{"compound": "hexagonal Zr5Sn3C", "space_group": "P63/mcm", "method": "r2SCAN", "ρ_calc [g cm⁻³]": 7.51, "energy relative to the most stable decomposition products [meV atom⁻¹]": -20, "cohesion energy [eV/atom]": 5.84, "density of states at the Fermi energy [per eV per atom]": 0.64}
{"compound": "double perovskite La2ZnPtO6(111) surface", "method": "r2SCAN", "E_surf [J m⁻²]": 1.4}
{"compound": "La2MgSnO6", "space_group": "P21/c", "system": "(010) surface", "method": "HSE06, as a correction to r²SCAN+rVV10", "ionization energy I from DFT-HSE06 [eV]": 7.09, "HSE06 electron affinity of the most stable surface [eV]": 1.22}
{"compound": "rhombohedral Hg(10-11) surface", "space_group": "R-3m", "method": "r2SCAN", "E_surf [J m⁻²]": 0.2}
{"compound": "hexagonal Co2P", "space_group": "P-6", "method": "r2SCAN", "incompressibility [GPa]": 223}
{"compound": "tetragonal PbTiO3", "space_group": "P4mm", "method": "r2SCAN", "remark": "no self-trapped carrier was found", "self-trapping energy EST for electrons [eV]": 0.00, "energy gain from electron self-localization on a metal or metalloid atom [eV]": 0.00}
{"compound": "LaVO3", "space_group": "Pnma", "method": "r2SCAN", "incompressibility [GPa]": 180}
{"compound": "Fe6Ga2C", "space_group": "P4/mmm", "method": "r2SCAN", "atomic volume [Å³ per atom]": 12}
{"compound": "orthorhombic CaGa2S4(001) surface", "space_group": "Imma", "method": "r2SCAN", "valence band maximum below the vacuum level [eV]": 6.7}
{"compound": "monoclinic CdAu2GeSe2S2", "space_group": "C2", "method": "G₀W₀@r²SCAN", "theoretical G0W0 band gap [eV]": 2.79}
{"compound": "orthorhombic Ti4InN2(130) surface", "space_group": "Cmcm", "method": "r2SCAN", "work function Φ [eV]": 3.8}
{"compound": "HfRh", "space_group": "Pm-3m", "system": "(210) surface", "method": "r2SCAN", "work function Φ [eV]": 3.8}
{"compound": "rhombohedral Bi", "space_group": "R-3m", "method": "rev-vdW-DF2", "atomic volume [Å³ per atom]": 36, "measured": "volume 34.99 Å³/atom (4 K, diffraction)"}
{"compound": "orthorhombic CaPdCu", "space_group": "Pnma", "method": "r2SCAN", "ρ_calc [g cm⁻³]": 6.13, "energy relative to the most stable decomposition products [meV atom⁻¹]": 67, "cohesion energy [eV/atom]": 3.78, "density of states at the Fermi energy [per eV per atom]": 0.33}
{"compound": "TiPd2Cu", "space_group": "Pmmn", "method": "r2SCAN", "shear modulus of elasticity [GPa]": 64, "Young's modulus (Y) [GPa]": 171}
{"compound": "CaAlSiO4F", "space_group": "C2/c", "method": "HSE06", "theoretical min. direct gap [eV]": 7.27}
{"compound": "Mg2PtCu3", "space_group": "R-3m", "system": "(10-11) surface", "method": "r2SCAN", "work function Φ [eV]": 3.6}
{"compound": "orthorhombic V3BO6", "space_group": "Pnma", "system": "element: V", "method": "PBEsol+U+V (U and V by linear response)", "largest magnetic moment on any atom calculated with PBEsol+U+V [Bohr magnetons]": 1.51}
{"compound": "Sc4CP2", "space_group": "Pbam", "method": "r2SCAN", "incompressibility [GPa]": 106}
{"compound": "rhombohedral Fe2Zn5", "space_group": "R-3m", "method": "r2SCAN", "atomic volume [Å³ per atom]": 14}
{"compound": "InZr4N3", "space_group": "P63/mmc", "system": "(10-12) surface", "method": "r2SCAN", "E_surf [J m⁻²]": 1.9}
{"compound": "monoclinic Li3Ni4CrO8", "space_group": "C2/m", "method": "r2SCAN", "maximum local magnetic moment [Bohr magnetons]": 2.11, "saturation magnetisation μ_0M_s [T]": 0.42, "abs(P(EF)) [%]": 100, "magnetic energy difference ΔE = E_other − EFM (lowest-energy other order) [meV per magnetic atom]": -52}
{"compound": "Sn3SiO8", "space_group": "P3221", "method": "r2SCAN", "shear modulus of elasticity [GPa]": 8, "Young's modulus (Y) [GPa]": 22}
{"compound": "orthorhombic Pd6Ag5Sb", "space_group": "Pmmm", "method": "r2SCAN", "atomic volume [Å³ per atom]": 16}
{"compound": "monoclinic ScSb5", "space_group": "P21/m", "method": "r2SCAN", "formation energy from the elements [eV/atom]": -0.1}
{"compound": "monoclinic Cd7ZnIn16Br32(10-1) surface", "space_group": "C2/m", "method": "r2SCAN", "valence band maximum below the vacuum level [eV]": 5.6}
{"compound": "orthorhombic CoRhAs", "space_group": "Pnma", "method": "r2SCAN", "shear modulus of elasticity [GPa]": 63, "Young's modulus (Y) [GPa]": 172}
{"compound": "orthorhombic YbNiAl2", "space_group": "Cmcm", "method": "r2SCAN", "elongation of the crystal's equilibrium form": 1.02, "equilibrium morphology flatness": 1.25, "mean surface energy of the equilibrium morphology [J m⁻²]": 1.413, "5 nm particle formation energy [eV/atom]": -0.391, "Wadell sphericity of the Wulff polyhedron": 0.95}
{"compound": "monoclinic DyBiBr6", "space_group": "C2", "method": "rev-vdW-DF2", "formation energy from the elements [eV/atom]": -1.3}
{"compound": "orthorhombic PbZrO4", "space_group": "Pnc2", "method": "r2SCAN", "incompressibility [GPa]": 134}
{"compound": "monoclinic CaVSi2O6", "space_group": "C2/c", "method": "r²SCAN+U", "atomic volume [Å³ per atom]": 11}
{"compound": "GeAsSe", "space_group": "P2221", "method": "r²SCAN+rVV10", "ρ_calc [g cm⁻³]": 4.81, "energy relative to the most stable decomposition products [meV atom⁻¹]": 7, "cohesion energy [eV/atom]": 3.47, "measured": "GeAsSe (orthorhombic): density 5.03 g/cm³ (calculated from X-ray cell)"}